Calculations on Ni7Sn2Si2 in P3m1 (superlattice with 2/2 periodicity) with MACE-MPA-0 (machine-learned potential) yield a formation energy per atom of -0.21 eV atom⁻¹.

With PBE+D3(BJ), we obtain for an isolated sheet of indium monosulfide a calculated energy band gap of 1.89 eV.

With PBE+D3(BJ), we obtain for a sheet of PtSe2 (two layers, turned 180°, Se over Se) a bilayer E_bind per unit area of 0.280 J/m2.

Calculations on EuIn2Si2 in P4mm with DFT (PBEsol) yield a formation energy per atom of -0.01 eV atom⁻¹.

Calculations on TaTiNb2Re4 in P2/m (superlattice with 1/1 periodicity) with MACE-MPA-0 (machine-learned potential) yield an average volume per atom of 16.0 Å^3/atom.

Calculations on an isolated sheet of cadmium bromide (parallel-stacked bilayer, Br on top of Cd) with PBE+D3 yield a bilayer E_bind per unit area of 0.186 J/m2.

With rev-vdW-DF2, we obtain for an isolated sheet of molybdenum ditelluride a lattice parameter a of 3.539 angstrom, an average nearest-neighbor distance of 2.731 angstrom and a thickness between the outermost atoms of 3.623 angstrom.

Calculations on a sheet of In2TeSe (two layers, parallel, Se over a hollow) with PBE+D3(BJ) yield a bilayer E_bind per unit area of 0.302 J/m2.

Calculations on CsRbAu2Te2 in Pmm2 (1 + 1 superlattice) with PET-OMat-S (machine-learned potential) (remark: doubtful: it relaxed to a cell whose proportions differ from the given one's by over 8%) yield a B0 of 10 GPa.

With EAM (force field), we obtain for PtNi2Cu in P3m1 a modulus of rigidity (Hill average) of 53.35 GPa, an aggregate Young's modulus Y (VRH) of 143.7 GPa, an elastic constant C11 of 249.4 GPa, an elastic constant C12 of 149.6 GPa, an elastic constant C13 of 94.84 GPa and an elastic constant C33 of 238.0 GPa.

Calculations on an isolated sheet of tantalum disulfide (2L, θ = 180°, S-over-hollow registry) with DFT (r2SCAN) yield a calculated energy band gap of 0.00 eV.

Calculations on an isolated sheet of molybdenum diselenide (bilayer, one layer rotated by 180°, Se directly above Mo) with DFT (LDA) yield a bilayer E_bind per unit area of 0.225 J/m2.

With HSE06@PBE, we obtain for an isolated sheet of SnBiSbTe4 (parallel-stacked bilayer, Te on top of Sb) (remark: doubtful) an ionisation energy of 4.89 eV.

Calculations on an isolated sheet of zirconium disulfide (2L, θ = 0°, S aligned over a deeper S atom) with DFT (LDA) yield an ionisation energy of 6.72 eV.

Calculations on an isolated sheet of InGaTe2 (two stacked monolayers, same orientation, tellurium over hollow sites) with HSE06@PBE yield a calculated energy band gap of 1.35 eV.

Calculations on CrFe in P4/nmm (superlattice with 2/2 periodicity) with DFT (PBEsol) (remark: not the ground state) yield a net spin moment of 0.94 μ_B/atom. As measured, Fe0.5Cr0.5 (alloy, Im-3m) has a saturation moment per atom of 0.93 μB (saturation magnetisation at 0 K).